CsCuZrS3 (Cmcm): calculated and measured properties

### Band gap
| source | value | notes |
|---|---|---|
| PBE | 0.66 eV | calculated |
| PBE0, on the r2SCAN structure | 2.21 eV | calculated |
| HSE06+D3 | 1.48 eV | calculated |
| PBE0 | 2.25 eV | calculated |
| LC-ωPBE, on the r2SCAN structure | 6.13 eV | calculated |
| GLLB-SC, on the r2SCAN structure | 1.79 eV | calculated |
| r²SCAN | 0.87 eV | calculated |
| r2SCAN-L | 0.83 eV | calculated |
| PBEsol | 0.56 eV | calculated |
| rev-vdW-DF2 | 0.64 eV | calculated |
| LDA | 0.49 eV | calculated |
| PBEsol with ACBN0's U's, on the r2SCAN structure | 0.95 eV | calculated |
| HSE06 | 1.52 eV | calculated |
| rVV10 | 0.66 eV | calculated |
| measured | 1.42 eV | diffuse reflectance |